| Formula | Space group | System | expt. | Theory | Remark | Result |
|---|---|---|---|---|---|---|
| MgZnO2 | R-3m | - | MgZnO2 (alloy, P63mc): band gap = 4.5 eV (film) | HSE | - | calculated largest spacing between adjacent energy levels near the Fermi level 4.077 eV; calculated E_gap (HOMO-LUMO) 4.077 eV |
| BaSrAl7Ga | Cm | - | - | GGA-PBE | - | ρ_calc 3.510 g/cm^3; average nearest-neighbor distance ⟨dNN⟩ 2.815 Å; unit-cell parameter a 12.17 Å; cell length b 4.509 Å; unit-cell parameter c 8.998 Å; β (conventional cell) 112.1 deg |
| AlGaN2(11-20) | R3m | 9.4 Å film | - | GGA-PBE | - | electron affinity χ 3.6 eV |
| Sn2Ge5Si5 | P3m1 | neutral missing germanium atom (site 5 of 5), 36-atom cell | - | DFT-LDA | doubtful: the moment doesn't fit the electron count, so bands are partly filled on this k-mesh | total magnetization of the cell 0.649 Bohr magnetons; maximum spin magnetic moment on a single atom 0.128 Bohr magnetons |
| In2Ag9Au | P4/mmm | - | - | r²SCAN | - | density of states N(E) averaged over approximately EF ± 0.4 eV 0.283 states/eV per atom |
| Cr3Si | Pm-3n | - | formation enthalpy = -30 kcal/mol (298 K) | DFT-LDA | doubtful: it includes the strain energy of another functional's geometry | enthalpy of formation -0.4 eV atom⁻¹ |
| NbZrN2(11-20) | P-6m2 | 9.2 Å film | - | MACE-MPA-0 (machine-learned potential) | - | specific surface energy 2.0 J/m2 |
| gray antimony (Sb) | - | - | - | PBE+D3(BJ) | doubtful | density of states N(E) averaged over approximately EF ± 0.2 eV 0.075 states/eV per atom |
| Zn4GeSiO8 | I-4 | neutral interstitial oxygen, 42-atom cell, from the pure elements | - | PBE+D3 | doubtful: it includes the strain energy of another functional's geometry | formation energy 1.7 eV |
| Zn3Cd2S4Se | Cm | substitutional phosphorus on the sulfur site (site 4 of 4), 1 in 12 | - | GGA-PBE | - | unit-cell parameter a 6.912 Å; cell length b 3.991 Å; unit-cell parameter c 16.89 Å; mean dopant-site bond length (CN = 4) 2.343 Å; per-atom volume change ΔV/V0 -0.003 % |
| D022 tantalum trialuminide(100) | I4/mmm | 3.9 Å film | - | GGA-PBE | - | specific surface energy 2.0 J/m2 |
| hcp Ru | P63/mmc | (10-10) surface, 11.7 Å film | work function = 4.6 eV (single crystal, (10-10) face, recommended from several methods) | GGA-PBEsol | - | work function Φ 4.9 eV |